We ran LDA on the point defect V_Au× in orthorhombic AuAg5In2 (Pbam, No. 55) (32-atom cell, from the pure elements) (remark: doubtful: it includes the strain energy of another functional's geometry) and found that its formation energy is 1.21 eV.

We ran LDA on Te substituting for S in CuAlS2 (P-4m2) (1 in 32) (remark: doubtful: it includes the strain energy of another functional's geometry) and found that its substitution energy is 1.74 eV.

We ran PBEsol on the (10-10) face of hexagonal La3CSb (P6_3/mmc, No. 194) (12.1 Å film) and found that its density of states within about 0.2 eV of the Fermi level is 1.060 states/eV per atom.

When orthorhombic Ta2Ni3Rh (Amm2, No. 38) is calculated with LDA (remark: doubtful: it includes the strain energy of another functional's geometry), the energy of mixing from TaRh2 and TaNi2 in the Immm structure is -0.867 meV/atom.

When monoclinic Au6In3Sb2 (P2_1/c, No. 14) is calculated with r2SCAN+D3(BJ)-ATM, the formation energy is -0.08 eV/atom.

We ran PBEsol on the (010) surface of Hg3ZnS4 (Cm) (6.1 Å film) and found that its ionization potential is 5.66 eV.

We ran PBEsol+DMFT on rhombohedral CuNbSe3 (R-3, No. 148) and found that its largest lasting moment of a d shell in the paramagnet is 0.098 μB, its largest instantaneous moment of a d shell is 1.696 μB and its mass enhancement of the quasiparticles is 1.045.

When LaIrNi2 (R3m) is calculated with rMS-RPBEl (remark: doubtful: it includes the strain energy of another functional's geometry), the formation energy is -0.33 eV/atom.

We ran HSE06 on the point defect Bi_Si in tetragonal Ir3Si (I4/mcm, No. 140) (1 in 8) and found that its substitution energy is 4.23 eV.

When the (101) face of tetragonal PdS (palladium sulfide) (P4_2/mmc, No. 131) (12.1 Å film) is calculated with r2SCAN, the electron affinity is 5.42 eV.

When monoclinic K2I3Br (C2/m, No. 12) is calculated with r2SCAN (remark: doubtful), the electron effective mass is 0.91 m_e.

When the (100) face of tetragonal Na4InBr5 (I4/m, No. 87) (9.6 Å film) is calculated with r2SCAN, the surface energy is 0.15 J/m2.

When the point defect Se_Te (next to 4 Ba and 2 Ca) in monoclinic Ba3CaTe4 (P2/c, No. 13) (4.17% Se) is calculated with HSE12s+SOC, the calculated widest gap near the Fermi level is 1.956 eV and the calculated gap between filled and empty levels is 1.956 eV.

We ran r2SCAN-L on the point defect As_i× in rhombohedral CuGeAsTe (R3m, No. 160) (28-atom cell) and found that its density of states within about 0.4 eV of the Fermi level is 0.381 states/eV per atom.

We ran rev-vdW-DF2 on the (11-20) face of rhombohedral Sb4Te3 (R-3m, No. 166) (10.8 Å film) and found that its work function is 4.74 eV.

We ran r2SCAN on MoInO4 (I41md) and found that its volume is 12.1 Å³/atom.

When the point defect Sb_S× (next to 2 Sb and 1 Y) in monoclinic K2YSbS4 (P2/m, No. 10) (32-atom cell) is calculated with r2SCAN, the net spin moment of the cell is 1 μB and the largest spin moment on one atom is 0.162 μB.

When the point defect V_In× (next to 1 Ga and 3 Se) in triclinic InGa2TeSe2 (P1, No. 1) (36-atom cell) is calculated with HSE06+D3(BJ), the calculated widest gap near the Fermi level is 1.026 eV and the calculated gap between filled and empty levels is 0.000 eV.

We ran r2SCAN on monoclinic La3Pd8Cu (Cm, No. 8) and found that its lattice constant a is 9.436 Å, its lattice constant b is 5.448 Å and its lattice constant c is 9.491 Å.

As measured, CoB (Pnma) has a volume of 7.86 Å³/atom (diffraction). When orthorhombic CoB (cobalt monoboride) (Cmcm, No. 63) is calculated with PBEsol, the volume is 7.6 Å³/atom.

When the point defect V_Ru× in hexagonal perovskite Ba3LaRu2O9 (30-atom cell) is calculated with r2SCAN+rVV10, the calculated gap between filled and empty levels is 0.155 eV.

We ran vdW-DF3-opt1 on the point defect V_In× in tetragonal LaY2In (I-4m2, No. 119) (36-atom cell, from the pure elements) (remark: doubtful: it includes the strain energy of another functional's geometry) and found that its formation energy is 3.09 eV.

We ran BLYP on the (010) face of monoclinic ZrVS4 (Pc, No. 7) (6.0 Å film) and found that its calculated band gap is 0.43 eV.

When monoclinic NiAuSn6 (C2/m, No. 12) is calculated with HSE06, the calculated band gap is 0.00 eV.

When the point defect V_In× in orthorhombic InGaAl2N4 (Amm2, No. 38) (32-atom cell, from the pure elements) is calculated with r2SCAN, the formation energy is 5.69 eV.

When orthorhombic Ba4Ti3O10 (Fmm2, No. 42) is calculated with DD-RSH-CAM, the calculated widest gap near the Fermi level is 5.048 eV and the calculated gap between filled and empty levels is 5.048 eV.

When cubic Zn6SnO8 (Fm-3m, No. 225) is calculated with PBEsol (remark: doubtful), the static dielectric constant is 21.5.

We ran PBEsol on monoclinic Ba3Cu6Si2Ge (C2/m, No. 12) and found that its bulk modulus is 63 GPa.

We ran optB88-vdW on tetragonal HfPd5Al (P4/mmm, No. 123) and found that its density of states within about 0.4 eV of the Fermi level is 0.205 states/eV per atom, its shear modulus (Hill average) is 65.52 GPa, its Young's modulus (Hill average) is 172.5 GPa, its elastic constant C11 is 226.4 GPa, its elastic constant C12 is 124.6 GPa and its elastic constant C13 is 121.8 GPa.

We ran PET-MAD-S 1.6 (machine-learned potential) on Ca4AuSnN2 (Amm2) and found that its lowest optical phonon at the zone centre (negative if imaginary) is 54.73 cm⁻¹.

When the point defect Al_Ga× in a sheet of GaAlSe3 (30-atom cell) is calculated with HSE06, the calculated widest gap near the Fermi level is 2.769 eV and the calculated gap between filled and empty levels is 2.769 eV.

As measured, NbCoB2 (Pnma) has a volume of 9.72 Å³/atom (diffraction). When orthorhombic NbCoB2 (Pnma, No. 62) is calculated with r2SCAN, the volume is 9.5 Å³/atom.